First-principles data

1. A15 V3Ge (space group Pm-3n), Cr substituting for Ge, 12.5% Cr: r2SCAN+SOC DOS within ~0.4 eV of EF 1.098 states/eV per atom
2. tetragonal RuTiBa₂O₆ (space group P4/mmm, No. 123), V_O⁰ (next to 1 Ru and 1 Ti), supercell size: 40 atoms: r2SCAN-L DOS within ~0.4 eV of EF 0.392 states/eV per atom
3. MgCu2-type Ni₂Ce: r²SCAN DOS within ~0.4 eV of EF 2.046 states/eV per atom
4. Co2In2SnSb (space group Cm): r²SCAN DOS within ~0.4 eV of EF 0.670 states/eV per atom
5. cubic AlLa₃O (space group Pm-3m, No. 221), V_Al⁰, supercell size: 40 atoms: HSE06 DOS within ~0.4 eV of EF 0.554 states/eV per atom
6. tetragonal Bi₄SnCa₂ (space group I4/mmm, No. 139), V_Ca⁰, supercell size: 28 atoms: r2SCAN+D3(BJ)+SOC DOS within ~0.4 eV of EF 0.486 states/eV per atom
7. hexagonal CuCeGe (space group P6₃/mmc, No. 194): PBEsol DOS within ~0.4 eV of EF 2.840 states/eV per atom, degree of spin polarisation around EF 55.97 %, maximum spin magnetic moment on a single atom 0.681 Bohr magnetons; vs experiment: ordered moment = 1.11 μB (for Ce, 1.5 K, neutron powder diffraction)
8. tetragonal Co₈Ru₄W₂NbTa (space group I4mm, No. 107): PBEsol DOS within ~0.4 eV of EF 0.929 states/eV per atom, energy of mixing ΔE_mix (reference states: TaWRu₂Co₄ and NbWRu₂Co₄, both in space group P4mm) 0.033 meV atom⁻¹
9. tetragonal Pt₉Fe₂Sc (space group P4/mmm, No. 123), Co_Pt (site 4 of 4), 2.78% Co doping: PBEsol (remark: not the ground state) DOS within ~0.4 eV of EF 0.899 states/eV per atom, degree of spin polarisation around EF -22.75 %, total magnetization of the cell 36.94 Bohr magnetons, maximum spin magnetic moment on a single atom 3.325 Bohr magnetons
10. tetragonal Ni₁₂Pt₃Fe (space group I4/mmm, No. 139), Ni_Pt⁰ (site 1 of 2), supercell size: 32 atoms: r²SCAN DOS within ~0.4 eV of EF 0.986 states/eV per atom, degree of spin polarisation around EF -69.00 %, total magnetization of the cell 27.69 Bohr magnetons, maximum spin magnetic moment on a single atom 3.254 Bohr magnetons
11. tetragonal Pd₅LaCaP₂ (space group P4/mmm, No. 123), Zr_La, 1-in-4 replacement: r2SCAN+SOC DOS within ~0.4 eV of EF 0.274 states/eV per atom
12. MgAu8Al2 (space group C2/m): PBEsol DOS within ~0.4 eV of EF 0.245 states/eV per atom, Hill shear modulus 33.31 GPa, Young's modulus (Voigt–Reuss–Hill average) 92.78 GPa, Poisson's ratio νH in the Hill approximation 0.393, speed of sound (longitudinal, polycrystalline) 3.537 km/s, transverse sound velocity vt of the polycrystalline aggregate 1.486 km/s
13. Ca2Ni3GaGe4 (space group P-4m2), neutral Ni-on-Ge antisite (site 2 of 3), 30-atom cell: HSE06 DOS within ~0.4 eV of EF 0.348 states/eV per atom
14. orthorhombic MoP₂ (molybdenum diphosphide) (space group Cmc2₁, No. 36): LDA DOS within ~0.4 eV of EF 0.185 states/eV per atom
15. Cr3Au5 (space group Cmmm), Cu substituting for Cr (8-fold site), 16.7% Cu: MS0 (remark: not the ground state) DOS within ~0.4 eV of EF 0.529 states/eV per atom, degree of spin polarisation around EF 35.64 %, total magnetization of the cell 21.19 Bohr magnetons, maximum spin magnetic moment on a single atom 3.830 Bohr magnetons
16. La2Ru2Al (space group C2/c): r²SCAN DOS within ~0.4 eV of EF 0.539 states/eV per atom, Hill shear modulus 30.16 GPa, Young's modulus (Voigt–Reuss–Hill average) 80.84 GPa, Poisson's ratio νH in the Hill approximation 0.340, speed of sound (longitudinal, polycrystalline) 4.056 km/s, transverse sound velocity vt of the polycrystalline aggregate 1.997 km/s
17. HfTiV3Mo2 (space group C2/m): rMS-RPBEl DOS within ~0.4 eV of EF 1.325 states/eV per atom
18. monoclinic BiLa₄AsPTe (space group P2/m, No. 10): r2SCAN+SOC DOS within ~0.4 eV of EF 0.342 states/eV per atom
19. PtTa2Se6, neutral Pt-on-Se antisite (site 2 of 3) in a sheet, 27-atom cell: HSE06 DOS within ~0.4 eV of EF 0.119 states/eV per atom
20. tetragonal AlRu₂Si (space group P4/mmm, No. 123): HSEsol DOS within ~0.4 eV of EF 0.293 states/eV per atom
21. orthorhombic SnZr₃N (space group Cmcm, No. 63), P_N, 1-in-6 replacement: r²SCAN DOS within ~0.4 eV of EF 0.470 states/eV per atom
22. monoclinic Mo₃Ge₄Si₂ (space group C2/m, No. 12), In_Ge (next to 3 Ge, 5 Mo and 2 Si), 1-in-12 replacement: HSE06 DOS within ~0.4 eV of EF 0.196 states/eV per atom
23. Y2Rh4AlGe3 (space group P-4m2), Au substituting for Rh (site 1 of 3), 25% Au: PBEsol DOS within ~0.4 eV of EF 0.614 states/eV per atom
24. tetragonal GaRh₃La₂Si₄ (space group P-4m2, No. 115), V_Si⁰ (site 2 of 3), supercell size: 30 atoms: HSE12s DOS within ~0.4 eV of EF 0.425 states/eV per atom